DFT results

## SnSi3 (Imm2), -0.8% uniaxial strain along [001]
CHGNet 0.3.0 (machine-learned potential) results
remark: without LO-TO splitting
top optical phonon: 352 cm⁻¹

## KNaYScS4 (P2/m)
PBEsol results
remark: without LO-TO splitting
top optical phonon: 303 cm⁻¹

## h-BN (#194), +1.2% biaxial strain in the (0001) plane
rev-vdW-DF2 results
remark: without LO-TO splitting
top optical phonon: 1279 cm⁻¹
measured: unstrained BN (hexagonal, AA' stacking, P63/mmc): highest zone-centre phonon 1367 cm⁻¹ (infrared spectroscopy)

## Al7P2As2Sb3 (R3m)
PET-OMat-S (machine-learned potential) results
remark: without LO-TO splitting
top optical phonon: 421 cm⁻¹

## intermetallic HfTiAu$_2$ (#99)
PBEsol results
remark: without LO-TO splitting
top optical phonon: 254 cm⁻¹

## Ga$_4$PAs$_2$Sb (#82)
GFN1-xTB (tight binding) results
remark: without LO-TO splitting
top optical phonon: 292 cm⁻¹

## intermetallic SrTi$_2$Ir$_3$ (#123), on the lattice of LaTi2Ir3
SevenNet-l3i5 (machine-learned potential) results
remark: without LO-TO splitting
top optical phonon: 271 cm⁻¹

## GaBP$_2$ (#115), +1% uniaxial strain along [001]
r2SCAN results
remark: without LO-TO splitting
top optical phonon: 680 cm⁻¹

## CoIn2 (P4/mmm)
BEEF-vdW results
remark: without LO-TO splitting
top optical phonon: 212 cm⁻¹

## Al$_2$PSb (#12)
PET-OMat-S (machine-learned potential) results
remark: without LO-TO splitting
top optical phonon: 320 cm⁻¹

## Li$_2$ZnSnSe$_2$Te$_2$ (#5)
PET-OMat-S (machine-learned potential) results
remark: without LO-TO splitting
top optical phonon: 344 cm⁻¹

## MgZn$_3$Se$_4$ (magnesium zinc selenide) (#160)
PBEsol results
remark: without LO-TO splitting
top optical phonon: 317 cm⁻¹

## HgP2 (Pna21)
PET-OMat-S+D3(BJ) (machine-learned potential) results
remark: without LO-TO splitting
top optical phonon: 468 cm⁻¹

## monoclinic Mg2Cd4TeSSe4 (#12), (001) in-plane biaxial strain of -2.25%
PBEsol results
remark: without LO-TO splitting
top optical phonon: 250 cm⁻¹

## ZrMoZn4 (F-43m), +1% biaxial strain in the (111) plane
PBEsol results
remark: without LO-TO splitting
top optical phonon: 322 cm⁻¹

## NbSe (P-6m2), on the lattice of NbS
HSE06 results
remark: without LO-TO splitting
top optical phonon: 361 cm⁻¹

## MgHg$_2$Te$_3$ (magnesium mercury telluride) (#119)
SOGGA results
remark: without LO-TO splitting
top optical phonon: 257 cm⁻¹

## intermetallic Sc$_2$Y (#139)
PBEsol results
remark: without LO-TO splitting
top optical phonon: 187 cm⁻¹

## RuSF (#156)
r2SCAN+rVV10 results
remark: without LO-TO splitting
top optical phonon: 413 cm⁻¹

## BeZn3Se2Te2 (Pmm2), at 4.5 GPa
PBEsol results
remark: without LO-TO splitting
top optical phonon: 508 cm⁻¹

## intermetallic Y$_2$PtAg (#38)
r2SCAN results
remark: without LO-TO splitting
top optical phonon: 178 cm⁻¹

## Fr$_2$AgAsCl$_6$ (#225)
PET-MAD-S 1.6+D3(BJ) (machine-learned potential) results
remark: without LO-TO splitting
top optical phonon: 259 cm⁻¹

## MgCd$_3$S$_2$Se$_2$ (#160), at 4.5 GPa
r2SCAN results
remark: without LO-TO splitting
top optical phonon: 343 cm⁻¹

## intermetallic ScNbW$_4$ (#216)
PBEsol results
remark: without LO-TO splitting
top optical phonon: 283 cm⁻¹

## CsBiS$_2$ (cesium bismuth sulfide) (#160)
optB88-vdW results
remark: without LO-TO splitting
top optical phonon: 247 cm⁻¹

## La$_2$PtGe (lanthanum platinum germanide) (#38)
HISS results
remark: without LO-TO splitting
top optical phonon: 153 cm⁻¹

## CaScAu2Ga2 (P-3m1)
PET-OMAD-S (machine-learned potential) results
remark: without LO-TO splitting
top optical phonon: 218 cm⁻¹

## BeZn$_3$Se$_4$ (beryllium zinc selenide) (#6)
r2SCAN results
remark: without LO-TO splitting
top optical phonon: 470 cm⁻¹

## L12 FePt$_3$ (#221), +3% uniaxial strain along [110]
r2SCAN results
remark: not the ground state; without LO-TO splitting
top optical phonon: 188 cm⁻¹

## Hf$_3$ZrC (hafnium zirconium carbide) (#221)
r2SCAN results
remark: without LO-TO splitting
top optical phonon: 489 cm⁻¹

## CO2 (P42/mnm), at 6 GPa
PET-MAD-S 1.6+D3(BJ) (machine-learned potential) results
remark: without LO-TO splitting
top optical phonon: 2317 cm⁻¹
measured: CO2 (alpha-CO2 (cubic), Pa-3): highest zone-centre phonon 2344 cm⁻¹ (film, 65 K, infrared transmission spectroscopy)

## intermetallic Sr$_2$CaAu (#38)
PET-OMat-S (machine-learned potential) results
remark: without LO-TO splitting
top optical phonon: 146 cm⁻¹